[GGA-PBEsol] rhombohedral Li1 Se3 Ta1 (R3c): volume = 21.3 Å^3/atom
[GGA-PBEsol] rock-salt CrN (Fm-3m): volume = 8.3 Å^3/atom; vs experiment: volume 8.92 Å³/atom (diffraction)
[r²SCAN] trigonal Ba2 Br1 Cl1 H2 O2 (P3m1): volume = 22.9 Å^3/atom
[r²SCAN] monoclinic O1 Se2 V1 Y1 (C2/m), at 10 GPa: volume = 16.5 Å^3/atom
[HSE] monoclinic Bi1 Ga1 O3 (Cm): volume = 13.2 Å^3/atom
[MACE-MPA-0+D3(BJ) (machine-learned potential)] Sc2AlInO6 (P21/c): volume = 10.6 Å^3/atom
[MS1] hexagonal Mg1 Sr1 Zn4 (P6/mmm): volume = 20.5 Å^3/atom
[GGA-PBEsol] tetragonal Ge1 O2 (I4₁/amd): volume = 10.5 Å^3/atom; vs experiment: Ge1 O2 (P42/mnm): volume 9.26 Å³/atom (diffraction)
[r²SCAN+SOC] antiperovskite La₃InN: volume = 27.2 Å^3/atom; vs experiment: volume 26.96 Å³/atom (diffraction)
[GFN1-xTB (tight binding)] tetragonal B3 N2 P1 (I-4m2), -1.6% uniaxial strain along [110]: volume = 7.7 Å^3/atom
[r²SCAN] monoclinic Cd1 Mg4 S6 Zn1 (C2/m), at 20 GPa: volume = 15.1 Å^3/atom
[GGA-PBEsol] trigonal Ge3 Pb2 Si1 (P3m1): volume = 27.9 Å^3/atom